First-principles data

compound; symmetry; case; observed; theory; remark; highest Γ-point phonon frequency [cm^-1]
RuCo7; Amm2; -; -; SevenNet-l3i5 (machine-learned potential); without LO-TO splitting; 282
InAlP2; P-4m2; -; -; MACE-MPA-0 (machine-learned potential); without LO-TO splitting; 392
BiVO4; Cmmm; -; BiVO4 (C2/c): highest zone-centre phonon 831 cm⁻¹ (295 K, Raman scattering); DFT (PBE); without LO-TO splitting; 666
RbLaS2; R-3m; (0001) plane strained biaxially by -1%; -; DFT (PBE); without LO-TO splitting; 239
Ir2Pd; I4/mmm; (001) plane strained biaxially by -0.8%; -; DFT (PBEsol); without LO-TO splitting; 196
Mg2AsH; P4/mmm; -; -; DFT (PBEsol); without LO-TO splitting; 861
Al2PAs; Pmn21; -; -; PBE+D3(BJ); without LO-TO splitting; 436
Fe7Co; Cmmm; -; -; MACE-MPA-0 (machine-learned potential); without LO-TO splitting; 272
Sn2ZnO3; -; free-standing 2D crystal; -; r2SCAN meta-GGA; "doubtful: it relaxed to a cell whose proportions differ from the given one's by over 8%; without LO-TO splitting"; 576
rock-salt PbTe; Fm-3m; -1.2% uniaxial strain along [001]; unstrained PbTe (rocksalt, Fm-3m): highest zone-centre phonon 31.46 cm⁻¹ (296 K, inelastic neutron scattering); GFN1-xTB (tight binding); without LO-TO splitting; 48
AgLiCl2; R-3m; +0.5% uniaxial strain along [0001]; -; PBE+D3; without LO-TO splitting; 317
cubic MgPb2TeO6; -; (001) plane strained biaxially by -0.5%; unstrained MgPb2TeO6 (Fm-3m): highest zone-centre phonon 761 cm⁻¹ (powder, Raman); DFT (PBE); without LO-TO splitting; 735
CuAl3; C2/m; -; -; EAM (force field); without LO-TO splitting; 435
2H-SiC; P63mc; -1.5% biaxial strain in the (0001) plane; unstrained SiC (3-layer polytype, F-43m): highest zone-centre phonon 795 cm⁻¹ (Raman); r2SCAN meta-GGA; without LO-TO splitting; 861
Ag2SiTeO6; R3; -; -; MACE-MPA-0 (machine-learned potential); without LO-TO splitting; 672
Zr3TiPt4Si4; Pm; -; -; PET-MAD-S 1.6 (machine-learned potential); without LO-TO splitting; 388